{"compound": "Ba1 F2 Pb1 Sb2 Zn2", "space_group": "P2_1/m, No. 11", "system": "2/2 SL", "method": "DFT (r2SCAN)", "mean interatomic distance between lead and its 4 nearest neighbouring atoms [Å]": 2.667, "mean interatomic distance between barium and its 4 nearest neighbouring atoms [Å]": 2.596}
{"compound": "Fe1 Mo1 Pt2", "space_group": "P4/mmm, No. 123", "method": "hybrid DFT (HSE06)", "remark": "doubtful: it includes the strain energy of another functional's geometry", "formation energy [eV atom⁻¹]": -0.4}
{"compound": "Au1 Ca1 Cu1 Sn2", "space_group": "P2/m, No. 10", "system": "1/1 SL", "method": "DFT (PBEsol)", "volume [Å³ per atom]": 22}
{"compound": "Ge1 Si2 Sn1", "space_group": "P-4m2, No. 115", "system": "1/1 SL", "method": "vdW-DF-C09", "Voigt–Reuss–Hill shear modulus [GPa]": 43.37, "VRH Young's modulus [GPa]": 107.0, "vt (polycrystal) [km s⁻¹]": 3.229, "Debye temperature derived from elastic moduli [K]": 365.8}
{"compound": "Co1 Fe3 Ni1 Pd1", "space_group": "Pm, No. 6", "method": "PET-OMat-S (machine-learned potential)", "Voigt–Reuss–Hill shear modulus [GPa]": 62.30, "VRH Young's modulus [GPa]": 163.0, "maximum phonon frequency at Γ (simulation cell) [1/cm]": 279.2, "isotropic Poisson ratio (VRH)": 0.308, "polycrystalline longitudinal sound velocity [km s⁻¹]": 5.027, "vt (polycrystal) [km s⁻¹]": 2.645}
{"compound": "MnPd2Pt2Ni3", "space_group": "P4/nmm", "system": "2 + 2 superlattice", "method": "DFT (PBEsol)", "DOS near EF (about ±0.4 eV) [states/eV per atom]": 1.323, "spin polarisation in the vicinity of the Fermi level [%]": -17.31, "maximum local spin moment [μ_B]": 3.494}
{"compound": "NiPtAuZn", "space_group": "P4/mmm", "system": "1 + 1 superlattice", "method": "DFT (PBEsol)", "formation energy [eV atom⁻¹]": -0.2}
{"compound": "Al1 Ga2 Ir2 Y2", "space_group": "Cm, No. 8", "method": "DFT (r2SCAN)", "volume [Å³ per atom]": 19}
{"compound": "L21 FeCo2Ga", "method": "hybrid DFT (HSE06)", "theoretical band gap Eg [eV]": 0.0, "experimental value": "band gap = 0 eV (metallic, no gap)"}
{"compound": "Co1 Cu1 Ni1 Sn1", "space_group": "Amm2, No. 38", "system": "1/1 SL", "method": "DFT (PBEsol)", "magnetization M [μ_B/atom]": 0.0}
{"compound": "NpO2F2", "system": "sheet, two layers, parallel, O over F", "method": "rev-vdW-DF2", "magnetization M [μ_B/atom]": 0.2}
{"compound": "C2 Hf2 S1 Se1 Zr2", "space_group": "P3m1, No. 156", "system": "2/2 SL", "method": "PET-OMAD-S (machine-learned potential)", "bulk modulus B0 [GPa]": 160}